With PET-MAD-S 1.6 (machine-learned potential), we obtain for Ca3GeO (Imma) (cell parameters taken from Ca3SiO) a maximum zone-centre vibrational frequency of the computational cell of 394.6 1/cm. With HSE06, we obtain for NaLiSnF6 (P312) (cell parameters taken from NaLiTiF6) a calculated minimum direct energy gap of 7.917 eV. With HSE06, we obtain for Ag2CdGeTe2Se2 (C2) (+0.75% biaxial strain in the (100) plane) a calculated band gap Eg of 0.71 eV. Calculations on YCuIn5 (P4/mmm) with PET-OMAD-S (machine-learned potential) yield a G_VRH of 18.32 GPa, a Young's modulus E in the Hill approximation of 50.08 GPa, a C11 of 85.07 GPa, a C12 of 50.69 GPa, a C13 of 52.64 GPa and a C33 of 81.72 GPa. Calculations on RbLi2InBr4Cl2 (P-1) with PET-MAD-S 1.6 (machine-learned potential) yield an average volume per atom of 30.9 A^3/atom. Calculations on Mg6ZnGa (Pm-3) with LDA yield a mean density of states in a window of roughly ±0.2 eV centred on EF of 0.303 states/eV per atom. With r2SCAN, we obtain for BaCaSe2 (P63/mmc) a static εr of 11.2. Calculations on La3NbO7 (Cmcm) with PBEsol yield a ΔEf of -3.36 eV per atom. With r2SCAN, we obtain for TlSbF4 (C2) ((001)-plane biaxial strain: +1%) an energy difference ΔE with respect to the unstrained lattice of 0.278 meV/atom and an average in-plane normal stress (+ tensile, − compressive) of 0.237 GPa. Calculations on Rh2CuAl (P4mm) with r2SCAN yield an average volume per atom of 13.1 A^3/atom. With PBEsol+SOC, we obtain for Bi2AsN (P4/mmm) a calculated band gap Eg of 0.00 eV. With rev-vdW-DF2, we obtain for Na3Ag2AuF6 (C2/m) an average volume per atom of 15.6 A^3/atom. In experiments on CuTi2Sb3 (P-4m2), the volume is 22.18 Å³/atom (diffraction). Calculations on CuTi2Sb3 (P-4m2) with SG4 yield an average volume per atom of 19.1 A^3/atom. Calculations on CdHg2Zn2Se5 (R3m) ((0001)-plane biaxial strain: +3.6%) with PET-OMAD-S (machine-learned potential) yield a lowest zone-centre optic mode frequency (negative when imaginary) of 19.30 1/cm. Calculations on ReB2 (R-3m) ((10-10)-plane biaxial strain: -1.6%) with BEEF-vdW yield a mean density of states in a window of roughly ±0.2 eV centred on EF of 0.289 states/eV per atom, an energy difference ΔE with respect to the unstrained lattice of 10.72 meV/atom and an average in-plane normal stress (+ tensile, − compressive) of -11.97 GPa. Calculations on PbSn2Te2Se (C2) with HSE06 (remark: doubtful: it includes the strain energy of another functional's geometry) yield an enthalpy of mixing ΔH_mix from the Immm end members PbSn2Te3 and PbSn2Se3 of -6.612 meV/atom.